Simulation summary

We ran SCAN on trippkeite CuAs2O4 and found that its unit-cell parameter a is 8.626 Å and its lattice parameter c is 5.544 Å. Experimentally, it has a = 8.592, c = 5.573 Å (tetragonal trippkeite (schafarzikite type), crystal structure determination).
We ran OFR2 on Ga3Rh (P4_2/mnm) and found that its unit-cell parameter a is 6.452 Å and its lattice parameter c is 6.542 Å. In the lab, it shows a = 6.481, c = 6.527 Å (powder XRD).
When Tl2SnS3 (C2/m) is calculated with HSE06, the unit-cell parameter a is 24.130 Å, the b is 3.867 Å, the lattice parameter c is 7.513 Å and the unit-cell angle β is 90.28 °.
We ran r2SCANh on HoPt2 (Fd-3m) and found that its unit-cell parameter a is 7.593 Å. As measured, HoPt2 (Fd-3m) has a = 7.586 Å (diffraction).
We ran revTPSS on CdTl4I6 (P4/mnc) and found that its unit-cell parameter a is 9.164 Å and its lattice parameter c is 9.760 Å. As measured, CdTl4I6 (P4/mnc) has a = 9.229, c = 9.605 Å (293 K, diffraction).
We ran BEEF-vdW on YbAs (Fm-3m) and found that its unit-cell parameter a is 5.877 Å. Experimentally, it has a = 5.698 Å (NaCl type).
When rocksalt LaTe (Fm-3m) is calculated with B3LYP, the unit-cell parameter a is 6.570 Å. When LaTe (Fm-3m) is measured, a = 6.429 Å (NaCl type).
We ran PBEsol on paraelectric SbSI and found that its unit-cell parameter a is 8.462 Å, its b is 4.038 Å and its lattice parameter c is 10.173 Å. In the lab, it shows a = 8.533, b = 4.104, c = 10.142 Å (powder, 300 K, synchrotron XRD, on the paper's own axes).
When α-AgGaO2 (R-3m) is calculated with optB86b-vdW, the unit-cell parameter a is 3.006 Å and the lattice parameter c is 18.681 Å. Experimentally, it has a = 2.991, c = 18.555 Å (3-layer polytype, powder XRD).
We ran vdW-DF3-opt2 on GdPt2 (Fd-3m) and found that its unit-cell parameter a is 7.674 Å. In the lab, it shows a = 7.635 Å (MgCu2 type, X-ray diffraction).
When bixbyite Sc2O3 is calculated with HSE06+D3, the unit-cell parameter a is 9.749 Å. When it is measured, a = 9.843 Å (diffraction).
We ran vdW-DF-cx on rocksalt CaSe (Fm-3m) and found that its unit-cell parameter a is 5.885 Å. In experiments on it, a = 5.91 Å (rocksalt).
We ran r2SCAN0 on NbN (Fm-3m) and found that its unit-cell parameter a is 4.379 Å. As measured, it has a = 4.38 Å (B1 (rock-salt)).
When C15 Al2Lu is calculated with r2SCAN, the unit-cell parameter a is 7.703 Å. Experiment gives Al2Lu (Fd-3m) a = 7.743 Å (X-ray diffraction).
We ran PBE on Al2Li3 (R-3m) and found that its unit-cell parameter a is 4.458 Å and its lattice parameter c is 14.054 Å. Experiment gives it a = 4.482, c = 14.18 Å (powder X-ray diffraction).
When niningerite (MgS) is calculated with r2SCAN-L, the unit-cell parameter a is 5.172 Å. Experimentally, it has a = 5.19 Å (NaCl, 298 K).